Calculated properties

LDA predicts that TiSSe [P63mc] has an atomic volume of 19.6 Å3/atom.
PBEsol predicts that hafnium germanate (HfGeO4) [Cmmm] ((010)-plane biaxial strain: -0.8%) (remark: without LO-TO splitting) has a highest Γ-point phonon frequency of 818 cm^-1.
rev-vdW-DF2 predicts that MgSnSSe [P-6m2] (at 1.5 gigapascals) has a unit-cell edge length a of 4.013 angstrom, a cell length c of 16.67 angstrom, a calculated density of 3.629 g/cm³, a mean nearest-neighbour distance of 2.544 angstrom, a distance from magnesium to the closest atom in its first coordination shell of 2.327 angstrom and a maximum first-shell bond length around magnesium of 2.327 angstrom.
PET-OMat-S (machine-learned potential) gives gamma-TiCu [P4/nmm] a lowest Γ-point phonon frequency excluding acoustic modes (imaginary reported as negative) of 173.3 cm^-1.
PBE predicts that magnesium telluride (MgTe) [P6422] (remark: without LO-TO splitting) has a highest Γ-point phonon frequency of 286 cm^-1.
PBEsol gives PbB2GeO6 [R-3] a calculated minimum direct band gap of 4.320 eV.
PBE predicts that Ba2HfPbO6 [P4/mmm] ((001)-plane biaxial strain: +3%) has a lowest Γ-point phonon frequency excluding acoustic modes (imaginary reported as negative) of -70.41 cm^-1.
PBEsol gives Hg4SiS6 [Cc] a formation enthalpy of -0.35 eV/atom.
PBE+D3(BJ) predicts that HfPtSe4 [P2/m] has a distance from platinum to the closest atom in its first coordination shell of 2.545 angstrom and a maximum first-shell bond length around platinum of 2.581 angstrom.
PBE predicts that bismuth scandate (BiScO3) [R3m] has a calculated density of 6.644 g/cm³, a mean nearest-neighbour distance of 2.063 angstrom, a unit-cell edge length a of 5.884 angstrom, a cell length c of 7.549 angstrom and a ⟨d⟩ from the Sc site to its 6 NNs of 2.140 angstrom.
PBE gives KLiNb2O6 [R3] a calculated density of 4.169 g/cm³, a mean nearest-neighbour distance of 1.984 angstrom, a unit-cell edge length a of 5.642 angstrom, a cell length c of 14.21 angstrom and a ⟨d⟩ from the K site to its 6 NNs of 2.769 angstrom.
r2SCAN gives K2PbCuCl6 [Fm-3m] (at 1.5 GPa) an atomic volume of 26.4 Å3/atom.
r2SCAN predicts that Ti2GeSi3 [C222] (+3.6% shear strain between [010] and [001]) has a mean nearest-neighbour distance of 2.542 angstrom, a distance from titanium to the closest atom in its first coordination shell of 2.555 angstrom and a maximum first-shell bond length around titanium of 2.853 angstrom.
GLLB-SC predicts that AuCu2I3 [P3m1] (+2.4% uniaxial strain along [11-20], other dimensions held) has a harmonic mean of the directional hole effective masses of 0.437 m₀.
PBE gives MgAl2ZrO6 [P4/mmm] a formation enthalpy of -2.61 eV/atom.
When unstrained ZnO (P63mc) is measured, the highest zone-centre phonon is 551.7 cm⁻¹ (single crystal, 10 K, inelastic neutron scattering). Tersoff (force field) predicts that ZnO [F-43m] (+3.6% shear strain between [001] and [110]) (remark: without LO-TO splitting) has a highest Γ-point phonon frequency of 664 cm^-1.